Within LDA, MgGeS2 [P63mc] is found to have a volume of 22 Å³/atom.
half-Heusler TiIrAs [F-43m] was studied in PBE0, where its calculated smallest direct gap equals 2.205 eV.
Within HSE06, rhombohedral La₄Sc [R3̄m, no. 166] (external pressure of 0.5 GPa) is found to have a calculated band gap of 0.0 eV.
Mg2Mn2S3Te [Pm] was studied in HSEsol, where its calculated smallest direct gap equals 2.100 eV, its hole mass (harmonic mean over directions) equals 0.485 m_e and its largest spin moment on one atom equals 4.374 μB.
trigonal ZrSn₂Se₄Te₂ [P3m1, no. 156] was studied in r2SCAN+D3(BJ), where its lowest optical phonon at the zone centre (negative if imaginary) equals 16.41 cm⁻¹.
tetragonal Mg₄PdIn [I422, no. 97] was studied in HSE06 (remark: without LO-TO splitting), where its highest zone-center phonon frequency equals 265 cm-1.
Within PET-MAD-S 1.6+D3(BJ) (machine-learned potential), monoclinic Rb₆Au₂IBr₃ [C2, no. 5] is found to have a formation energy of -1.4 eV/atom.
Within GGA-PBEsol, monoclinic Cs₃KLi₂P₂ [Pm, no. 6] (remark: doubtful) is found to have a mean electronic relative permittivity of 6.476 and a long-wavelength refractive index (mean over directions) of 2.545.
Within LDA, Ga2SeTe2 [Imm2] (+3% biaxial strain in the (001) plane) is found to have a volume of 28 Å³/atom.
Within HSE06, monoclinic In₂GaAsPSb [Cm, no. 8] (shear strain of +3.38% between the [100] and [010] directions) is found to have a calculated smallest direct gap of 0.442 eV, an energy relative to the unstrained cell of 2.578 meV/atom and a shear stress of 0.888 GPa.
Experimentally, unstrained YN (Fm-3m) has a volume of 14.65 Å³/atom (diffraction). rock-salt YN ((001) biaxial strain, ε = +1.5%) was studied in HSE06, where its volume equals 15 Å³/atom.
Within MACE-MPA-0 (machine-learned potential), LaZnPO [R-3m] (-4.5% uniaxial strain along [11-20]) is found to have an energy relative to the unstrained cell of 15.36 meV/atom and a uniaxial stress, positive in tension of -5.899 GPa.
monoclinic Sc₂CuAgSn₂S₆ [Cm, no. 8] (uniaxially strained by +2% along [100]) was studied in GGA-PBEsol, where its lowest optical phonon at the zone centre (negative if imaginary) equals 33.72 cm⁻¹.
tetragonal YMn₂Ga₂C [P4/mmm, no. 123] (uniaxially strained by -1% along [100]) was studied in OFR2, where its net magnetic moment equals 0.8 μB/atom.
Within HSE06, rhombohedral ZnCrF₆ [R3̄, no. 148] (uniaxially strained by +2.4% along [0001]) is found to have a lowest optical phonon at the zone centre (negative if imaginary) of 94.21 cm⁻¹.
monoclinic Y₂ZnIn₃ [Cm, no. 8] was studied in r²SCAN, where its volume equals 24 Å³/atom.
tetragonal SnGe₂SiO₈ [P4̄, no. 81] was studied in GGA-PBEsol, where its calculated band gap equals 3.3 eV.
tetragonal Rb₄Sr₄AsPBi₂ [I4mm, no. 107] was studied in HSE06, where its density equals 3.889 g/cm³, its mean distance to the nearest neighbour equals 3.299 Å, its lattice constant a equals 7.860 Å, its lattice constant c equals 16.82 Å and its mean distance from the Rb site to its first shell of neighbours equals 4.266 Å.
InAsO4 [I41/a] was studied in GGA-PBEsol, where its shear modulus (Hill average) equals 50.68 GPa, its Young's modulus (Hill average) equals 137.1 GPa, its elastic constant C11 equals 294.9 GPa, its elastic constant C12 equals 142.0 GPa and its elastic constant C13 equals 110.8 GPa.
Within GFN1-xTB (tight binding), Ti [P6/mmm] (-0.75% uniaxial strain along [0001]) is found to have an energy relative to the unstrained cell of 0.261 meV/atom and a uniaxial stress, positive in tension of -1.611 GPa.
monoclinic LaLu₅Bi₂O₆ [Cm, no. 8] was studied in MACE-MPA-0 (machine-learned potential) (remark: doubtful: it relaxed to a cell whose proportions differ from the given one's by over 8%), where its transverse speed of sound in a polycrystal equals 1.788 km/s and its elastic Debye temperature equals 225.3 K.
Within rev-vdW-DF2, monoclinic ordered SrSb₂.₅As₀.₅ [Cm, no. 8] (remark: doubtful: it includes the strain energy of another functional's geometry) is found to have an energy of mixing from SrSb3 and SrAs3 in the C2/m structure of 9.960 meV/atom.
When MnPd2Ge (Fm-3m) is measured, the saturation moment per atom is 0.8 μB (L21, spontaneous magnetisation at 4.2 or 5 K). Within LDA, Heusler MnPd2Ge [Fm-3m] is found to have a net magnetic moment of 1.0 μB/atom.
Within PET-OMat-S (machine-learned potential), trigonal MgPb₂SSe₂ [P3m1, no. 156] is found to have a bulk modulus of 50 GPa.